Computed values

1. rhombohedral MgCrF6 (R-3): HSEsol (remark: doubtful) calculated widest DOS gap near the Fermi level E_F 2.990 eV
2. monoclinic Sc2I3 (C2/m), Ti-for-Sc substitution (4-fold site), x_Ti = 8.33%: r²SCANh (remark: doubtful: the k-mesh, or the interpolation on it, may be too coarse) calculated widest DOS gap near the Fermi level E_F 1.050 eV, calculated energy gap between occupied and unoccupied states 1.050 eV
3. tetragonal BaSr2GaO4F (I4/mcm), Pb-for-Ga substitution, substitution level 1/4: PBEsol (remark: doubtful) calculated widest DOS gap near the Fermi level E_F 1.747 eV
4. InGa2AlSb4 (P-42m), Hg substituting for Ga, 1 in 8: r2SCAN calculated widest DOS gap near the Fermi level E_F 0.380 eV, calculated energy gap between occupied and unoccupied states 0.000 eV
5. rhombohedral YCuF6 (R-3), Cd-for-Cu substitution, substitution level 1/4: PBEsol (remark: doubtful: the moment doesn't fit the electron count, so bands are partly filled on this k-mesh) calculated widest DOS gap near the Fermi level E_F 5.033 eV, calculated energy gap between occupied and unoccupied states 0.000 eV
6. GaB5P6 (Cm): M05 calculated widest DOS gap near the Fermi level E_F 1.788 eV, calculated energy gap between occupied and unoccupied states 1.788 eV
7. tetragonal Rb2CaCl2I2 (I4/mmm), neutral antisite Rb on the Ca sublattice, simulation box of 35 atoms: r2SCAN calculated widest DOS gap near the Fermi level E_F 4.808 eV, calculated energy gap between occupied and unoccupied states 0.000 eV
8. tetragonal Cd2Hg5Te7 (I-4m2), neutral Cd monovacancy, simulation box of 28 atoms: HSE06 (remark: doubtful: the moment doesn't fit the electron count, so bands are partly filled on this k-mesh) calculated widest DOS gap near the Fermi level E_F 0.235 eV, calculated energy gap between occupied and unoccupied states 0.000 eV, M_tot per cell 0.750 μ_B, highest spin magnetic moment among all atomic sites 0.209 μ_B
9. stannite Cu2CdSnSe4 (I-42m): M08-HX (remark: doubtful) calculated widest DOS gap near the Fermi level E_F 3.258 eV; vs measured: band gap = 0.9 eV
10. argyrodite Li6PO5Cl, neutral Cl interstitial, simulation box of 52 atoms: r2SCAN calculated widest DOS gap near the Fermi level E_F 5.964 eV, calculated energy gap between occupied and unoccupied states 0.000 eV
11. rhombohedral ordered W0.5Mo0.5Se2 (R3m), neutral Se monovacancy (site 3 of 4), simulation box of 24 atoms: optB86b-vdW calculated widest DOS gap near the Fermi level E_F 0.235 eV, calculated energy gap between occupied and unoccupied states 0.235 eV; vs measured: W0.5Mo0.5Se2 (monolayer, P63/mmc): optical gap = 1.57 eV (monolayer, 300 K, photoluminescence)
12. tetragonal Sn2TiO4 (P42/mbc), Br-for-O substitution (next to 1 Sn and 2 Ti), substitution level 1/16: DSH calculated widest DOS gap near the Fermi level E_F 2.007 eV, calculated energy gap between occupied and unoccupied states 2.007 eV, M_tot per cell 1 μ_B, highest spin magnetic moment among all atomic sites 0.364 μ_B; vs measured: undoped Sn2TiO4 (P42/mbc): band gap = 1.5 eV (powder, surface photovoltage spectroscopy)